{"formula": "Cd3Zn2Se3STe", "sg": "Cm, No. 8", "case": "uniaxial strain ε = +1% along [010]", "xc": "HSE06 hybrid DFT", "a-axis lattice constant [Å]": 22.15, "length of lattice vector b [Å]": 4.268, "length of lattice vector c [Å]": 5.912, "theoretical density [g/cm³]": 5.328, "average nearest-neighbor distance ⟨dNN⟩ [Å]": 2.519, "minimum first-shell distance around Cd [Å]": 2.561}
{"formula": "ordered Ga0.5Al0.5N", "sg": "Pmmn, No. 59", "case": "under 4 GPa", "xc": "r2SCAN meta-GGA", "a-axis lattice constant [Å]": 2.908, "length of lattice vector b [Å]": 4.108, "length of lattice vector c [Å]": 5.825, "theoretical density [g/cm³]": 5.953, "average nearest-neighbor distance ⟨dNN⟩ [Å]": 2.027, "minimum first-shell distance around Al [Å]": 2.010}
{"formula": "InGaAl3P5", "sg": "Imm2, No. 44", "xc": "r2SCAN meta-GGA", "a-axis lattice constant [Å]": 3.927, "length of lattice vector b [Å]": 3.927, "length of lattice vector c [Å]": 27.81, "theoretical density [g/cm³]": 3.255, "average nearest-neighbor distance ⟨dNN⟩ [Å]": 2.390, "minimum first-shell distance around P [Å]": 2.369}
{"formula": "Al2HfN2", "sg": "C2/m", "xc": "r²SCAN+D3(BJ)", "a-axis lattice constant [Å]": 5.133, "length of lattice vector b [Å]": 2.970, "length of lattice vector c [Å]": 7.567, "theoretical density [g/cm³]": 7.701, "average nearest-neighbor distance ⟨dNN⟩ [Å]": 2.037, "Al–neighbour distance averaged over the 3 closest atoms [Å]": 1.969}
{"formula": "Li2TeIBr5", "sg": "Cm, No. 8", "case": "uniaxial strain ε = +2% along [100]", "xc": "HSE06+D3", "a-axis lattice constant [Å]": 7.025, "length of lattice vector b [Å]": 11.78, "length of lattice vector c [Å]": 6.580, "theoretical density [g/cm³]": 4.080, "average nearest-neighbor distance ⟨dNN⟩ [Å]": 2.673, "minimum first-shell distance around I [Å]": 2.848}
{"formula": "orthorhombic BaSi2", "sg": "Pnma", "case": "+1.5% uniaxial strain along [001]", "experiment": "BaSi2 (Pnma): a = 8.92, b = 6.75, c = 11.57 Å (diffraction, on the paper's own axes); unstrained BaSi2 (orthorhombic BaSi2 type, Pnma): density 3.54 g/cm³", "xc": "r2SCAN meta-GGA", "a-axis lattice constant [Å]": 8.996, "length of lattice vector b [Å]": 6.734, "length of lattice vector c [Å]": 11.77, "theoretical density [g/cm³]": 3.604, "average nearest-neighbor distance ⟨dNN⟩ [Å]": 2.734, "minimum first-shell distance around Si [Å]": 2.388}
{"formula": "YPdAs", "sg": "P63mc", "xc": "r2SCAN meta-GGA", "a-axis lattice constant [Å]": 4.308, "length of lattice vector c [Å]": 7.436, "theoretical density [g/cm³]": 7.509, "average nearest-neighbor distance ⟨dNN⟩ [Å]": 2.676}
{"formula": "HfZrTa2Si2", "sg": "Cm, No. 8", "xc": "r2SCAN meta-GGA", "a-axis lattice constant [Å]": 8.976, "length of lattice vector b [Å]": 5.152, "length of lattice vector c [Å]": 6.348, "theoretical density [g/cm³]": 10.99, "average nearest-neighbor distance ⟨dNN⟩ [Å]": 2.660, "conventional unit-cell parameter β [degrees]": 134.9}
{"formula": "HfTi3Si2C6", "sg": "P3m1, No. 156", "xc": "r2SCAN meta-GGA", "a-axis lattice constant [Å]": 3.286, "length of lattice vector c [Å]": 16.18, "theoretical density [g/cm³]": 4.941, "average nearest-neighbor distance ⟨dNN⟩ [Å]": 1.972, "minimum first-shell distance around Hf [Å]": 2.090, "maximum first-shell Hf–neighbour separation r_max [Å]": 2.206}
{"formula": "Rh3Pd3Zn3InGa2", "sg": "Cmm2, No. 35", "xc": "r2SCAN meta-GGA", "a-axis lattice constant [Å]": 4.372, "length of lattice vector b [Å]": 13.12, "length of lattice vector c [Å]": 5.973, "theoretical density [g/cm³]": 10.45, "average nearest-neighbor distance ⟨dNN⟩ [Å]": 2.595, "minimum first-shell distance around Ga [Å]": 2.556}
{"formula": "VMoN", "sg": "P4/nmm, No. 129", "xc": "r2SCAN meta-GGA", "a-axis lattice constant [Å]": 2.903, "length of lattice vector c [Å]": 7.841, "theoretical density [g/cm³]": 8.088, "average nearest-neighbor distance ⟨dNN⟩ [Å]": 2.061}
{"formula": "FeO2", "sg": "P42nm", "xc": "DFT (PBEsol)", "a-axis lattice constant [Å]": 4.291, "length of lattice vector c [Å]": 2.817, "theoretical density [g/cm³]": 5.624, "average nearest-neighbor distance ⟨dNN⟩ [Å]": 1.828, "minimum first-shell distance around O [Å]": 1.828, "maximum first-shell O–neighbour separation r_max [Å]": 1.859}
{"formula": "BiIn2SbTe6", "sg": "Pm, No. 6", "xc": "r²SCAN+rVV10", "a-axis lattice constant [Å]": 7.437, "length of lattice vector b [Å]": 4.303, "length of lattice vector c [Å]": 10.52, "theoretical density [g/cm³]": 6.737, "average nearest-neighbor distance ⟨dNN⟩ [Å]": 2.966, "conventional unit-cell parameter β [degrees]": 103.9}
{"formula": "Cu2SnTe3", "sg": "Imm2", "case": "at 1.5 GPa", "experiment": "Cu2SnTe3 (Imm2): a = 4.274, b = 12.833 Å (powder XRD, on the paper's own axes); Cu2SnTe3 (cubic, F-43m) at ambient pressure: density 6.28 g/cm³ (calculated from X-ray cell)", "xc": "r2SCAN meta-GGA", "a-axis lattice constant [Å]": 4.323, "length of lattice vector b [Å]": 12.87, "length of lattice vector c [Å]": 6.024, "theoretical density [g/cm³]": 6.229, "average nearest-neighbor distance ⟨dNN⟩ [Å]": 2.585, "minimum first-shell distance around Te [Å]": 2.546}
{"formula": "YPd", "sg": "Cmcm, No. 63", "xc": "r2SCAN meta-GGA", "a-axis lattice constant [Å]": 3.749, "length of lattice vector b [Å]": 10.49, "length of lattice vector c [Å]": 4.545, "theoretical density [g/cm³]": 7.261, "average nearest-neighbor distance ⟨dNN⟩ [Å]": 2.901}
{"formula": "Cu2Co2PtNi", "sg": "P4/mmm, No. 123", "case": "(001) in-plane biaxial strain of +1%", "xc": "r2SCAN meta-GGA", "a-axis lattice constant [Å]": 2.626, "length of lattice vector c [Å]": 10.43, "theoretical density [g/cm³]": 11.52, "average nearest-neighbor distance ⟨dNN⟩ [Å]": 2.510, "minimum first-shell distance around Co [Å]": 2.526, "maximum first-shell Co–neighbour separation r_max [Å]": 2.647}